First-principles data

Au2InBSe4 (I222); r2SCAN+rVV10; calculated direct band gap: 0.81 eV
FeHfTa4O13 (Amm2); DFT (PBE); mean atomic volume: 13.7 Å³ per atom
Cs2FeAs2 (Ibam); r2SCAN meta-GGA; ΔHf: -0.43 eV atom⁻¹
ZnMnF4 (I4_1md); r2SCAN meta-GGA; maximum atomic magnetic moment μ_max: 4.20 Bohr magnetons; spontaneous magnetization: 0.00 T; energy advantage of parallel spin alignment over the best alternative arrangement: -15.9 meV per magnetic atom
Cs2HgPdCl6 (Fm-3m); r2SCAN meta-GGA; maximum atomic magnetic moment μ_max: 0.83 Bohr magnetons; spontaneous magnetization: 0.00 T; spin polarization ratio at the Fermi energy (absolute value): 0.0 %; energy advantage of parallel spin alignment over the best alternative arrangement: -63 meV per magnetic atom
EuWN2H (P4/mmm); r2SCAN meta-GGA; ΔHf: -0.82 eV atom⁻¹
K2AuCrF6 (P-3m1); r2SCAN+U; theoretical density: 4.12 g cm⁻³; formation energy ΔEcp relative to the most competing phases: 191 meV per atom
Fe2Ga9 (I4/mmm), transition: Néel; PBE force theorem, Monte Carlo; Néel temperature from the magnetic force theorem: 237 K
Cs2BaEuCl6 (Fm-3m); HSE06 hybrid DFT; calculated band gap Eg: 2.73 eV
Nb2CO2 (R-3m); r2SCAN+rVV10; ΔHf: -1.83 eV atom⁻¹
TmCr(BO3)2 (R-3); DFT (PBE); mean atomic volume: 10.2 Å³ per atom
cesium hexafluorozirconate (Fm-3m); r2SCAN meta-GGA; theoretical density: 3.97 g cm⁻³; formation energy ΔEcp relative to the most competing phases: 35 meV per atom; cohesive energy of the solid: 5.03 eV atom⁻¹
Al3BC (P6_3/mmc); r2SCAN meta-GGA; bulk elastic modulus: 153 GPa
Cs2HgSn (Cmcm); r2SCAN meta-GGA; theoretical density: 5.20 g cm⁻³; formation energy ΔEcp relative to the most competing phases: -16 meV per atom; cohesive energy of the solid: 1.62 eV atom⁻¹
Rb2CaPbO4 (C2/m); r2SCAN meta-GGA; mean atomic volume: 16.8 Å³ per atom
KTiSe2 (R-3m); r2SCAN meta-GGA (remark: the magnetic order is undecided); magnetization M: 0.00 μB per atom
NaAg2SI (P4/mbm); r2SCAN+rVV10; theoretical density: 5.47 g cm⁻³; formation energy ΔEcp relative to the most competing phases: 79 meV per atom; cohesive energy of the solid: 2.97 eV atom⁻¹
KBaSb (F-43m); r2SCAN+rVV10; theoretical density: 3.60 g cm⁻³; formation energy ΔEcp relative to the most competing phases: 67 meV per atom; cohesive energy of the solid: 2.94 eV atom⁻¹
GdOsGa3 (Pm-3m); r2SCAN meta-GGA; maximum atomic magnetic moment μ_max: 7.06 Bohr magnetons; spontaneous magnetization: 0.30 T; spin polarization ratio at the Fermi energy (absolute value): 9 %; energy advantage of parallel spin alignment over the best alternative arrangement: -6 meV per magnetic atom
Sr2(SO4)F2 (C2/c); r2SCAN meta-GGA; mean atomic volume: 13.8 Å³ per atom
AsF3 (P213); r2SCAN+D4; calculated band gap Eg: 6.40 eV
Li3LaI6 (C2); HSE06 hybrid DFT; calculated direct band gap: 4.12 eV
Nb2WAu2 (I4/mmm); r2SCAN meta-GGA; ΔHf: -0.14 eV atom⁻¹
VFeBC (Cmcm); r2SCAN meta-GGA; bulk elastic modulus: 285 GPa
LiNi2FeO4 (Imma); r2SCAN+U; theoretical density: 5.65 g cm⁻³; formation energy ΔEcp relative to the most competing phases: 30 meV per atom
perovskite RbMnF3 (Pm-3m); PBEsol, on the structure from r2SCAN; electronic part of the relative permittivity from the PBEsol functional: 2.77; vs expt.: electronic permittivity = 2.09 (single crystal, infrared reflectivity at room temperature)
EuCdSi (P6_3mc); r2SCAN meta-GGA; maximum atomic magnetic moment μ_max: 6.82 Bohr magnetons; spontaneous magnetization: 1.14 T; spin polarization ratio at the Fermi energy (absolute value): 97 %; energy advantage of parallel spin alignment over the best alternative arrangement: 14 meV per magnetic atom
MnV4O5 (R-3m); r2SCAN+U; mean atomic volume: 10.2 Å³ per atom
LuOs3B2 (P6/mmm); r2SCAN meta-GGA; mean atomic volume: 13.1 Å³ per atom; vs expt.: volume = 13.16 Å³/atom (diffraction)
normal spinel lithium tetrachlorozincate; r2SCAN meta-GGA; theoretical density: 2.67 g cm⁻³; formation energy ΔEcp relative to the most competing phases: -4 meV per atom; cohesive energy of the solid: 3.18 eV atom⁻¹
downeyite (selenium dioxide); diffusion Monte Carlo on cohesion (with LDA's fixed nodes); DMC cohesive energy: 3.28 eV atom⁻¹
thallium tantalum selenide (I-43m); r2SCAN+rVV10; calculated direct band gap: 2.42 eV